{"formula": "YScGaN3", "sg": "Imm2, #44", "xc": "hybrid DFT (HSE06)", "theoretical band gap [eV]": 2.01}
{"formula": "Ru7Rh2Ni", "sg": "P3m1, #156", "case": "(0001)-plane biaxial strain: -4.5%", "xc": "DFT (r2SCAN)", "theoretical band gap [eV]": 0.00}
{"formula": "GaS", "sg": "R-3m, #166", "case": "pressure: 1 GPa", "experiment": "GaS (3-layer polytype, R-3m): band gap 2.55 eV (film, room-temperature photoluminescence)", "xc": "r2SCANh", "theoretical band gap [eV]": 2.43}
{"formula": "SiO2", "sg": "C2/m", "experiment": "SiO2 (quartz, P3121): band gap 9.0 eV (approximate)", "xc": "PBE0", "theoretical band gap [eV]": 8.88}
{"formula": "KAsH4", "sg": "C2, #5", "case": "keeping the RbAsH4 lattice", "xc": "hybrid DFT (HSE06)", "theoretical band gap [eV]": 2.61}
{"formula": "InB3N4", "sg": "Amm2, #38", "case": "(010)-plane biaxial strain: -0.75%", "xc": "hybrid DFT (HSE06)", "theoretical band gap [eV]": 1.90}
{"formula": "GaSb", "sg": "Cmcm, #63", "experiment": "GaSb (sphalerite, F-43m): band gap 0.72 eV", "xc": "hybrid DFT (HSE06)", "theoretical band gap [eV]": 0.00}
{"formula": "Ba2Sr2SnS5", "sg": "P1", "xc": "hybrid DFT (HSE06)", "theoretical band gap [eV]": 2.31}